Q: What does r2SCAN+rVV10 give for orthorhombic KAuS (#63)?
A: The volumetric mass density is 5.65 g cm⁻³, the energy above the convex hull of competing phases is -22 meV atom⁻¹ and the cohesive energy is 3.45 eV/atom.

Q: What does r²SCAN give for GdPt6Si3 (P63/m)?
A: The volumetric mass density is 14.29 g cm⁻³, the energy above the convex hull of competing phases is 57 meV atom⁻¹, the cohesive energy is 6.11 eV/atom and the total density of states (TDOS) at E$_F$ is 0.52 per eV per atom.

Q: What does r2SCAN+rVV10 give for Tl2Te (Fm-3m)?
A: The volume per atom is 39 Å3/atom.
Experiment gives Tl2Te (C2/c) a volume of 32.68 Å³/atom (293 K, diffraction).

Q: What does r²SCAN give for orthorhombic Ca$_2$MnGaO$_5$ (#46)?
A: The largest site-resolved magnetic moment is 3.29 μB, the magnetic polarization J is 0.42 T, the magnitude of the spin polarisation P at the Fermi energy is 100 % and the ferromagnetic stabilization energy relative to the lowest competing magnetic order is 9 meV per magnetic atom.

Task: estimate the RPBE result for hexagonal ZrOsP (#189) (compare: mixture).
Answer: GGA-RPBE atomic volume 15.70 Å3/atom and ΔE$_f$ (RPBE) -0.896 eV/atom

Q: What does r²SCAN give for LuIr (Fm-3m)?
A: The volumetric mass density is 14.47 g cm⁻³, the energy above the convex hull of competing phases is 554 meV atom⁻¹, the cohesive energy is 6.19 eV/atom and the total density of states (TDOS) at E$_F$ is 0.07 per eV per atom.

Q: What does r²SCAN give for K2Au3 (P3121)?
A: The volume per atom is 27 Å3/atom.
In the lab, K2Au3 (Immm) shows a volume of 27.04 Å³/atom (diffraction).

Task: estimate the r²SCAN result for monoclinic La$_2$ScAlO$_6$ (#14).
Answer: volumetric mass density 6.12 g cm⁻³ and cohesive energy 6.96 eV/atom